Computed values

At the GFN1-xTB (tight binding) level, orthorhombic ordered InP$_{0.75}$Sb$_{0.25}$ (space group Pmm2, No. 25) shows an average volume per atom of 28.2 Å³/atom.
According to r2SCAN, orthorhombic Pt$_{5}$ZnAl$_{2}$ (space group Cmmm, No. 65) has an average volume per atom of 14.5 Å³/atom.
According to GAM, tetragonal Cs$_{5}$AgO$_{2}$Te (space group P4/mmm, No. 123) has an average volume per atom of 42.8 Å³/atom.
At the PBEsol0 level, ottemannite (Sn$_{2}$S$_{3}$) (ε_[010] = +1%, uniaxial) shows an average volume per atom of 23.3 Å³/atom. Experiment gives unstrained Sn2S3 (Pnma) a volume of 23.34 Å³/atom (diffraction).